Computed values

| formula | space group | system | method | remark | result | expt. |
|---|---|---|---|---|---|---|
| BaZnSb2 | P4/nmm | +1.6% biaxial strain in the (001) plane | r2SCAN+SOC | - | computed band gap 0.00 eV | - |
| tetragonal Ti2Co3Al | P4/mmm | - | TM | - | net magnetic moment 0.35 μB per atom | - |
| tetragonal YMn2C2 | I4/mmm | - | LDA+SOC | - | net magnetic moment 0.11 μB per atom | - |
| orthorhombic Co2Ag3Ni3 | Amm2 | - | MACE-MPA-0 (machine-learned potential) | - | shear modulus (Hill average) 48.94 GPa; Young's modulus (Hill average) 130.9 GPa; Poisson's ratio (Hill average) 0.337; longitudinal speed of sound in a polycrystal 4.605 km/s; transverse speed of sound in a polycrystal 2.283 km/s; elastic Debye temperature 319.2 K | - |
| tetragonal UMn2Sn2 | I4/mmm | - | DFT-HSE06 | not the ground state | net magnetic moment 2.16 μB per atom | - |
| trigonal NbMo3Se7Te | P3m1 | - | HSE06+D3(BJ) | doubtful: it includes the strain energy of another functional's geometry | formation energy -0.72 eV per atom | - |
| monoclinic AlB3NP3 | Pm | - | DFT-PBEsol | - | volume 11.7 Å³ per atom | - |
| cubic LuCu6Se8 | Fm-3m | - | DFT-r2SCAN | - | volume 26.1 Å³ per atom | - |
| triclinic C14H12O8S4 | P-1 | +1% strain along the [001] axis, no transverse cell relaxation | r2SCAN+D3(BJ) | - | mean distance to the nearest neighbour 1.250 Å; shortest distance from S to its first shell of neighbours 1.737 Å; longest distance from S to its first shell of neighbours 1.758 Å | - |
| monoclinic Mo5Cu | C2/m | - | DFT-r2SCAN | - | mean distance from the Cu site to its 12 nearest neighbours 2.749 Å | - |
| In4BP5 | I-4m2 | - | MACE-MPA-0 (machine-learned potential) | - | volume 23.3 Å³ per atom | - |
| spinel zinc gallium oxide | Fd-3m | - | DFT-r2SCAN | - | hole mass (harmonic mean over directions) 1.601 m_e | - |
| tetragonal Sc2OS2 | P4/nmm | under biaxial strain of +1.2% in the (001) plane | DFT-r2SCAN | - | strain normal to the (001) plane -0.745 % | - |
| trigonal Hg2Zn6S7Se | P3m1 | - | SCAN+rVV10 | - | computed band gap 1.05 eV | - |
| orthorhombic HfTa2VO8 | C222 | at a pressure of 6 GPa | MACE-MPA-0 (machine-learned potential) | - | volume 12.9 Å³ per atom | - |
| monoclinic Cs4RuO4 | C2/m | - | rMS-RPBEl | - | largest spin moment on one atom 1.303 μB | - |
| CaIrO3-type magnesium metagermanate | - | - | DFT-HSE06 | - | computed smallest direct gap 4.835 eV | MgGeO3 (Pbca): optical gap 5.68 eV (polycrystal, 295 K, diffuse reflectance) |
| In5AlP4Sb2 | Cm | -0.5% uniaxial strain along [010] | DFT-PBEsol | - | volume 27.3 Å³ per atom | - |
| monoclinic Cu5Au5Sn2 | P2 | at a pressure of 7.5 GPa | HSEsol | - | volume 14.8 Å³ per atom | - |
| trigonal Pb3Au2Zn2P4 | P-3m1 | [11-20]–[0001] shear strain: +2.4% | DFT-PBEsol | - | density of states within about 0.4 eV of the Fermi level 0.197 states/eV per atom; energy relative to the unstrained cell 1.133 meV/atom; shear stress 0.706 GPa | - |
| BaSrSi4 | P6/mmm | on the lattice of BaCaSi4 | DFT-r2SCAN | - | density of states within about 0.4 eV of the Fermi level 0.470 states/eV per atom | - |
| tetragonal ordered In0.6Al0.4P | P4/mmm | - | DFT-HSE06 | - | computed band gap 0.00 eV | In0.6Al0.4P (alloy, P63mc): band gap 2.23 eV (nanostructure, 300 K, photoluminescence) |
| ScGeBiTe4 | - | ultrathin sheet, isotropic in-plane strain of +1.5% | DFT-r2SCAN | - | hole mass (harmonic mean over directions) 0.549 m_e; energy relative to the unstrained cell 3.184 meV/atom; mean in-plane stress, positive in tension 1.598 N/m | - |
| tetragonal FeCo8 | I4/mmm | +1.6% uniaxial deformation along [100] | MEAM (force field) | - | energy relative to the unstrained cell 2.000 meV/atom; uniaxial stress, positive in tension 3.521 GPa | - |